Ga4NPAs2 [P-42m, no. 111]
functional: DFT (r2SCAN)
formation energy: -0.3 eV atom⁻¹

NaAgGa2S2Te2 [C2, no. 5]
functional: DFT (r2SCAN)
theoretical density: 4.658 g/cm3
mean NN distance: 2.474 Å
lattice parameter a: 8.622 Å
unit-cell parameter c: 6.052 Å
∠(a, c) of the conventional cell: 130.8 deg

ordered PbS0.5Se0.25Te0.25 [Cm, no. 8]
functional: DFT-PBEsol
remark: doubtful
calculated VBM–CBM gap: 0.9 eV

RbAgF6 [R-3m, no. 166], at 1.5 GPa
functional: hybrid DFT (HSE06)
calculated VBM–CBM gap: 3.5 eV

CsLiSe [P4/nmm]
functional: DFT (LDA)
formation energy: -1.3 eV atom⁻¹

half-Heusler NbIrSn, -0.8% biaxial strain in the (001) plane
functional: WC
calculated E_g (direct): 0.989 eV

Re2MoS5Se [Cm, no. 8]
functional: HISS
calculated VBM–CBM gap: 1.0 eV

4H-Ag [P63/mmc], -2% biaxial strain in the (0001) plane
functional: EAM (force field)
V/N: 17 Å3/atom
experiment: unstrained Ag (P63/mmc): volume 18.04 Å³/atom (diffraction)

Mg3Zn3S4Se2 [P3m1, no. 156]
functional: hybrid DFT (HSE06)
calculated E_g (direct): 2.874 eV

Sr2RuGa [R3m, no. 160], -0.75% biaxial strain in the (0001) plane
functional: DFT (r2SCAN)
minimum optical phonon frequency ω_min at the Γ point (imaginary modes negative): 71.09 cm^-1

silver aluminum selenide [P-4m2, no. 115], +0.75% biaxial strain in the (001) plane
functional: r²SCAN+SOC
V/N: 25 Å3/atom
experiment: unstrained AgAlSe2 (I-42d): volume 23.83 Å³/atom (diffraction)

Fe2Pt3 [I4/mmm, no. 139], on the lattice of Fe2Ni3
functional: DFT (r2SCAN)
remark: without LO-TO splitting
highest Γ-point phonon frequency: 409 cm^-1

Pt2AgZn [P4/mmm, no. 123], at 6 GPa
functional: hybrid DFT (HSE06)
calculated VBM–CBM gap: 0.0 eV

CaTaIr [P4/nmm, no. 129]
functional: DFT (r2SCAN)
V/N: 23 Å3/atom

TaAl [P2_1/m, no. 11]
functional: hybrid DFT (HSE06)
D(E) averaged from about 0.2 eV below to about 0.2 eV above E_F: 0.341 states/eV per atom
mean Fermi speed: 5.704 10⁵ m/s

WMo2Se2Te4 [P3m1], -1% biaxial strain in the (0001) plane
functional: r²SCAN+rVV10
V/N: 24 Å3/atom

Hf2Rh [P-3m1]
functional: SevenNet-l3i5 (machine-learned potential)
formation energy: -0.5 eV atom⁻¹
experiment: Hf2Rh (Fd-3m): formation enthalpy -201 kJ/mol (give or take 0.016)

Ta2WAl3 [R-3m, no. 166]
functional: rev-vdW-DF2
formation energy: -0.1 eV atom⁻¹

ordered Cd0.25Zn0.75Se0.5Te0.5 [P3m1, no. 156]
functional: PET-MAD-S 1.6 (machine-learned potential)
remark: without LO-TO splitting
highest Γ-point phonon frequency: 223 cm^-1

RbInMo2O8 [P-3m1]
functional: DFT (LDA)
V/N: 17 Å3/atom
experiment: volume 18.62 Å³/atom (diffraction)

ScSnTe [P4/nmm]
functional: DFT (LDA)
minimum optical phonon frequency ω_min at the Γ point (imaginary modes negative): 38.19 cm^-1

LiScC [F-43m], +2% uniaxial strain along [111], other dimensions held
functional: DFT-PBEsol
minimum optical phonon frequency ω_min at the Γ point (imaginary modes negative): 448.7 cm^-1

ordered Mg0.5Cd0.5S0.5Se0.5 [Pmm2, no. 25], +1.6% biaxial strain in the (010) plane
functional: DFT (r2SCAN)
V/N: 26 Å3/atom

WRuAl [P3112]
functional: SevenNet-l3i5 (machine-learned potential)
V/N: 15 Å3/atom